Computed values

Task: estimate the SevenNet-l3i5 (machine-learned potential) result for zinc-blende ScN in F4̄3m.
Answer: average volume per atom 14.7 Å³ per atom
In experiments on ScN (Fm-3m), the volume is 10.94 Å³/atom (diffraction).

Q: What does GFN1-xTB (tight binding) give for zinc-blende AlAs?
A: The average volume per atom is 21.7 Å³ per atom.
As measured, it has a volume of 22.67 Å³/atom (diffraction).